Calculated properties

When alpha-O (#12) is calculated with HISS, the net magnetization is 1.00 μB/atom. When FeGe2SeTe2 (#12) is calculated with DFT-PBEsol, the lattice constant a is 6.976 Å, the b is 11.78 Å, the c lattice constant is 6.950 Å, the mass density is 6.636 g/cm^3 and the conventional unit cell angle β is 110.3 °. We ran PET-OMAD-S (machine-learned potential) on the hafnium zirconium indium carbide Hf3ZrIn2C2 (#164) and found that its E_f is -0.78 eV atom⁻¹. When Ni2SiO4 spinel (-1.5% uniaxial strain along [111], other dimensions held) is calculated with PBEsol+DMFT, the long-time d-shell moment in the paramagnet (maximum over sites) is 1.875 μ_B and the highest instantaneous on-site magnetic moment of the d electrons is 1.908 μ_B. When Ga6NP5 (#156) (-0.5% biaxial strain in the (0001) plane) is calculated with GFN1-xTB (tight binding), the volume per atom is 20.9 Å^3/atom. We ran EAM (force field) on intermetallic CoPtPd2 (#119) and found that its elastic modulus C44 is 99.20 GPa, its ν (Hill average) is 0.373, its longitudinal acoustic velocity (polycrystalline average) is 4.938 km s⁻¹, its transverse wave speed c_T in a polycrystalline solid is 2.223 km s⁻¹ and its θ_D from the mean sound velocity is 310.9 K. We ran DFT (LDA) on MnFeGe (Pmmn) (at 6 GPa) and found that its density of states within about 0.2 eV of the Fermi energy is 0.710 states/eV per atom, its spin polarization ratio near the Fermi energy is -30.79 % and its largest on-site spin moment is 2.589 μ_B. We ran DFT-PBEsol on Au4Ga (I-42m) and found that its E_f is 0.02 eV atom⁻¹. We ran SevenNet-l3i5 (machine-learned potential) on the iron nitride Fe6N (#162) and found that its volume per atom is 10.8 Å^3/atom. When Sb2Al2NAs3 (P-4m2) is calculated with DFT-r2SCAN, the volume per atom is 23.7 Å^3/atom. We ran DFT-r2SCAN on the lead hafnium tin oxide Pb2HfSnO6 (#123) and found that its lattice constant a is 4.110 Å, its c lattice constant is 8.159 Å, its mass density is 9.729 g/cm^3 and its avg. NN distance r_NN is 2.211 Å. We ran PBEsol+D3(BJ) on Na5InF8 (R-3m) (started as R-3m) and found that its E_f is -2.77 eV atom⁻¹. We ran DFT-r2SCAN on intermetallic Co4PtAl5 (#123) (+1.6% biaxial strain in the (001) plane, other dimensions held) and found that its density of states within about 0.2 eV of the Fermi energy is 0.351 states/eV per atom and its average of the two in-plane principal stresses (tension taken as positive) is 6.768 GPa. When Ta2Mn4GeSi (#123) is calculated with DFT-r2SCAN (remark: doubtful: it relaxed to a cell whose proportions differ from the given one's by over 8%), the B_0 is 55 GPa. When the tungsten molybdenum nitride W5MoN6 (#156) is calculated with DFT-r2SCAN, the volume per atom is 11.7 Å^3/atom. When Ti4AlSiC2 (#187) is calculated with DFT-r2SCAN, the E_f is -0.86 eV atom⁻¹. We ran DFT-r2SCAN on the iron rhodium sulfide FeRh2S4 (#2) (on the lattice of FeRh2Se4) and found that its largest on-site spin moment is 3.484 μ_B. We ran SevenNet-0 (machine-learned potential) on intermetallic MnFe3 (#59) and found that its B_0 is 131 GPa. When the magnesium cadmium mercury telluride MgCdHg2Te4 (#156) is calculated with DFT-HSE06, the m_e* is 0.06 m_0. We ran DFT-HSE06 on intermetallic Mg4Sn3 (#71) (at 1.5 GPa) and found that its volume per atom is 22.7 Å^3/atom. When half-Heusler YNiBi (F-43m) (-2% biaxial strain in the (001) plane) is calculated with HSEsol (remark: doubtful: the run may have ended in a false, metastable or unconverged electronic or spin state), the calculated lowest direct band-gap energy E_dir is 1.201 eV. When the potassium aluminum oxide KAlO2 (#61) (+0.8% biaxial strain in the (001) plane) is calculated with DFT (LDA), the strain energy is 0.583 meV/atom and the average of the two in-plane principal stresses (tension taken as positive) is 0.871 GPa. We ran GW (G0W0 from HSE06) on ZrSn4S7Se3 (#156) and found that its calculated lowest direct band-gap energy E_dir is 2.086 eV. When the lanthanum copper oxide LaCu7O12 (#204) is calculated with DFT-r2SCAN, the density of states within about 0.4 eV of the Fermi energy is 0.386 states/eV per atom. We ran DFT-HSE06 on wurtzite-stannite Cu2HgGeS4 (#31) (at 12 GPa) and found that its volume per atom is 17.8 Å^3/atom. In experiments on Cu2HgGeS4 (I-42m) at ambient pressure, the volume is 19.84 Å³/atom (diffraction). When N-Nb2O5 (C2/m) (-3.6% biaxial strain in the (001) plane, other dimensions held) is calculated with r2SCAN+D3(BJ)-ATM, the calculated lowest direct band-gap energy E_dir is 2.663 eV. Measurements on unstrained Nb2O5 (orthorhombic, Pbam) find a band gap of 3.5 eV. When Fe4IrCuGe2 (P-4m2) is calculated with rVV10 (remark: doubtful: it includes the strain energy of another functional's geometry), the E_f is 0.08 eV atom⁻¹. We ran DFT-HSE06 on Cd3Hg3S2Se4 (#156) and found that its m_e* is 0.07 m_0. When the calcium molybdenum ruthenium oxide Ca2MoRuO6 (#12) is calculated with DFT-PBEsol, the volume per atom is 10.9 Å^3/atom. We ran BEEF-vdW on MgHg3Te4 (P-43m) and found that its B_0 is 30 GPa. We ran PET-OMat-S (machine-learned potential) on Co5Ga4Al (P4/mmm) (-0.75% uniaxial strain along [110]) and found that its strain energy is 0.361 meV/atom and its tension-positive uniaxial stress is -1.281 GPa. When h-BN (#194) is calculated with DFT (LDA) (remark: doubtful), the directionally averaged hole effective mass (harmonic mean) is 0.920 m_0.